Computed values

Zr5CuPb3 [P63/mcm] by r²SCAN => D(E) averaged from about 0.4 eV below to about 0.4 eV above E_F 0.718 states/eV per atom
GeO4Si [C2] by GGA-PBEsol => unit-cell edge length a 8.926 Å, lattice constant b 5.055 Å, length of lattice vector c 8.425 Å, density 2.878 g/cm³, mean nearest-neighbour distance 1.674 Å, conventional-cell β 90.88 degrees
FeNi [P4/nmm], -2% biaxial strain parallel to (110) by GGA-PBEsol => D(E) averaged from about 0.2 eV below to about 0.2 eV above E_F 0.932 states/eV per atom, average electron speed at the Fermi level 2.941 10⁵ m/s, spin polarization ratio near the Fermi energy -39.36 %, largest atomic spin magnetic moment 2.515 μ_B [expt.: unstrained Fe0.5Ni0.5 (alloy, Fm-3m): ordered moment = 2.6 μB (for Fe, neutron diffraction and magnetometry)]
cubic Laves phase NaPt2 by AM05 => isotropic aggregate V_P 4.306 km/s, S-wave velocity of the polycrystalline material 2.433 km/s, Debye temperature from elastic constants 311.1 K
Al6S2SeTe3, sheet by r²SCAN => calculated energy band gap 2.00 eV
HgTe2Zn [P-4m2] by PBE+D3(BJ) => heat of formation -0.23 eV/atom
Co2P [Fm-3m], (001) biaxial strain, ε_∥ = +2.25%, ε_⊥ = 0 by GGA-PBE => average electron speed at the Fermi level 4.674 10⁵ m/s
CoMnNi6 [P4/mmm], -0.8% biaxial strain parallel to (001) by GGA-PBEsol => total magnetic moment per atom 1.07 Bohr magnetons per atom
HgCd2Te3 [P3m1] by GGA-PBEsol => heat of formation -0.30 eV/atom
GeN4Si2 [Cc], ε_[001] = -3%, uniaxial by GGA-PBEsol => unit-cell edge length a 6.491 Å, lattice constant b 9.394 Å, length of lattice vector c 5.516 Å, density 4.402 g/cm³, mean nearest-neighbour distance 1.741 Å, minimum first-shell distance around N 1.716 Å
Cs2I6Sn [Fm-3m] by MACE-MPA-0 (machine-learned potential) => cell volume per atom 48.2 A^3/atom [expt.: volume = 43.67 Å³/atom (293 K, diffraction)]
CdO4Sn3 [P4mm] by PBE+D3(BJ) => unit-cell edge length a 3.916 Å, length of lattice vector c 9.201 Å, density 6.267 g/cm³, mean nearest-neighbour distance 2.230 Å